## trigonal Al$_2$GaP$_3$ [P3m1, No. 156], at 4 GPa
PET-OMat-S (machine-learned potential) results
volume: 19.9 Å3/atom

## CdI2-type PdTe$_2$, +1% uniaxial strain along [11-20]
r2SCAN meta-GGA results
volume: 25.2 Å3/atom
measured: unstrained PdTe2 (P-3m1): volume 23.90 Å³/atom (113 K, diffraction)

## trigonal Pt$_2$TaS$_3$Se$_3$ [P3m1, No. 156], -0.8% uniaxial strain along [1-100]
r²SCAN+D3(BJ) results
lattice constant a: 3.544 Å
cell parameter along the c axis: 16.91 Å
D$_{calc}$: 8.126 g/cc
mean nearest-neighbour (NN) spacing: 2.457 Å
distance from platinum to the closest atom in its first coordination shell: 2.394 Å
maximum first-shell bond length around platinum: 2.473 Å

## orthorhombic ordered CdSnS$_{0.5}$Se$_{1.5}$ [Pmm2, No. 25]
HISS results
volume: 24.5 Å3/atom

## ZnS [P63mc], +0.5% uniaxial strain along [1-100]
HSE06 hybrid DFT results
calculated energy band gap: 3.26 eV
measured: unstrained ZnS (β (cubic)): band gap 3.6 eV (direct)

## GaNbO4 [I-4]
r2SCAN meta-GGA results
isotropic shear modulus μ (Hill approximation): 15.24 GPa
polycrystalline Young's modulus (Hill): 39.00 GPa
elastic stiffness constant C$_{11}$: 54.66 GPa
elastic stiffness constant C$_{12}$: 5.16 GPa
elastic stiffness constant C$_{13}$: 24.34 GPa

## rhombohedral ordered Mg$_{0.75}$Zn$_{0.25}$O [R-3m, No. 166]
HSE06+BSE results
binding energy of the lowest Q = 0 exciton: 0.536 eV
refractive index at 589 nm including excitonic effects: 1.884

## tetragonal InWHf$_2$ [P4/mmm, No. 123]
optB88-vdW results
E$_{form}$: -0.13 eV atom⁻¹

## orthorhombic ordered CrSn$_{0.5}$Ge$_{1.5}$ [Amm2, No. 38]
DFT (PBEsol) results
remark: doubtful: it relaxed to a cell whose proportions differ from the given one's by over 8%
E$_{form}$: 0.11 eV atom⁻¹

## tetragonal Ga$_2$CuPd [P4/mmm, No. 123]
DFT (PBEsol) results
θ$_D$ from the mean sound velocity: 214.8 K

## WC-type NbN, +1.2% shear strain between [11-20] and [0001]
HSE06 hybrid DFT results
D(E) averaged from about 0.2 eV below to about 0.2 eV above E$_F$: 0.032 states/eV per atom
ΔE vs. the undeformed cell: 1.184 meV/atom
τ$_{shear}$: 2.963 GPa

## orthorhombic In$_3$BP$_2$As$_2$ [Amm2, No. 38]
DFT (PBEsol) results
volume: 22.8 Å3/atom

## tetragonal AgLiYBa [I4/mmm, No. 139]
DFT (PBEsol) results
E$_{form}$: -0.07 eV atom⁻¹

## Cu3Si [P63/mmc]
r2SCAN meta-GGA results
E$_{form}$: -0.05 eV atom⁻¹
measured: Cu3Si (phase not stated): formation enthalpy -13.6 kJ/mol, or -0.0352 eV/atom

## cubic ZnLi$_2$Si [F-43m, No. 216]
HLE16 results
directionally averaged hole effective mass (harmonic mean): 0.177 m₀

## AlBN2 [Cm], +1.5% biaxial strain in the (001) plane
r²SCAN+rVV10 results
remark: without LO-TO splitting
highest Γ-point phonon frequency: 1121 cm⁻¹